formula; symmetry; case; method; result; experiment
orthorhombic W2Se3Te; Imm2; Imm2 order with 29% unlike pairs; rVV10; configurational energy relative to the ordered Imm2 structure containing 36% unlike pairs -0.310 meV atom⁻¹; -
orthorhombic SnHfO4; Cmmm; -0.8% biaxial strain in the (100) plane; DFT-PBE; "lowest zone-center optical phonon frequency (negative if imaginary) 116.5 1/cm; average ε∞ 4.485"; -
orthorhombic Re2TaTi; Pmmm; +2% biaxial strain in the (010) plane; DFT-PBEsol; calculated bandgap energy 0.0 eV; -
hcp Co; P63/mmc; -; DFT-r2SCAN; "density of states within about 0.2 eV of the Fermi energy 0.773 states/eV per atom; mean Fermi speed 3.655 10⁵ m/s; degree of spin polarisation around EF -68.77 %; highest spin moment of any atom 1.934 μB"; ordered moment = 1.71 μB (powder, for Co)
monoclinic NbTaVO6; C2/m; -; HSE03; net magnetic moment μ 0.3 Bohr magnetons per atom; -
hexagonal AlGaNSb; P-6m2; -; DFT-PBE; cell volume per atom 21 Å³ per atom; -
tetragonal zirconium silicate; I-4m2; -; DFT-PBEsol; bulk modulus B 202 GPa; ZrSiO4 (zircon, tetragonal, I41/amd): bulk modulus = 230 GPa (earlier measurement)
tetragonal SnGe3; P-4m2; -; DFT (LDA); density of states within about 0.2 eV of the Fermi energy 0.034 states/eV per atom; -
PtPd3GeSi3; Pm; -; DFT-PBE; "calculated density 8.966 g/cm^3; mean nearest-neighbor separation 2.459 Å; lattice constant a 5.688 Å; lattice constant b 3.547 Å; unit cell dimension c 6.163 Å; cell angle beta (conventional cell) 90.16 °"; -
rhombohedral Co12Os5Nd2; R-3m; -; DFT-PBE; "lattice constant a 8.564 Å; unit cell dimension c 12.66 Å"; -
trigonal Ta2Ge; P-3m1; -; DFT-PBEsol; calculated bandgap energy 0.0 eV; Ta2Ge (phase not stated): band gap = 0 eV (a metal, no gap)
CuRh2O4; Fd-3m; -; DFT-r2SCAN; net magnetic moment μ 0.1 Bohr magnetons per atom; -